First-principles data

Tl2NiGeO5 [P21] / r2SCAN+U / volume: 14.3 Å³/atom
FeTi₆C₇ [R3̄, no. 148] / DFT (r2SCAN) / volume: 9.9 Å³/atom
GaSbO₄ [I4₁/a, no. 88] / DFT (r2SCAN) / volume: 10.4 Å³/atom
Al₂MnLu [Cmcm, no. 63] / DFT (r2SCAN) / volume: 18.3 Å³/atom
MoBiSbSe₅ [P1, no. 1] / r2SCAN+rVV10 / volume: 26.5 Å³/atom
NaSbF6 [R-3] / DFT (r2SCAN) / volume: 15.1 Å³/atom [expt.: NaSbF6 (Fm-3m): volume = 17.13 Å³/atom (diffraction)]
W₂BaO₇ [I4/mmm, no. 139] / DFT (r2SCAN) / volume: 13.1 Å³/atom
LaFeSnO5 [P21] / r2SCAN+U+rVV10 / volume: 13.1 Å³/atom
Fe2Be15Al2 [R-3m] / DFT (r2SCAN) / volume: 8.6 Å³/atom
BiMnInTe4 [P3m1] / r2SCAN+rVV10 / volume: 33.4 Å³/atom
Co₃NiS₄ [R3̄m, no. 166] / r2SCAN+rVV10 / volume: 16.1 Å³/atom
Sc₂Ca₃O₆ [R3̄c, no. 167] / hybrid DFT (HSE06) / volume: 12.8 Å³/atom
MgLa₂SiO₆ [R3̄, no. 148] / DFT (r2SCAN) / volume: 11.1 Å³/atom
Zn4NiO5 [R3m] / r2SCAN+U / volume: 11.4 Å³/atom
Fe₄YSi₂ [Pnnm, no. 58] / DFT-PBEsol / volume: 13.0 Å³/atom
Ti3C [P63/mmc] / DFT (r2SCAN) / volume: 14.3 Å³/atom
VTaGe₂ [Immm, no. 71] / DFT (r2SCAN) / volume: 15.3 Å³/atom
Co₄Mn₂SbAs [P4/mmm, no. 123] / DFT (r2SCAN) / volume: 12.6 Å³/atom
NiBiO₃ [P1̄, no. 2] / r2SCAN+U / volume: 11.8 Å³/atom
Pd₂CuF₆ [P2₁/c, no. 14] / r2SCAN+rVV10 / volume: 12.9 Å³/atom
Co₃VY [P3̄m1, no. 164] / DFT (r2SCAN) / volume: 15.6 Å³/atom
C₂₀H₁₈O₂N₄ [P1̄, no. 2] / HSE06+D3 / volume: 9.9 Å³/atom
ZnSrSb₃ [Pbcm, no. 57] / DFT (r2SCAN) / volume: 28.4 Å³/atom
Sn5C [Pmma] / DFT (r2SCAN) / volume: 30.9 Å³/atom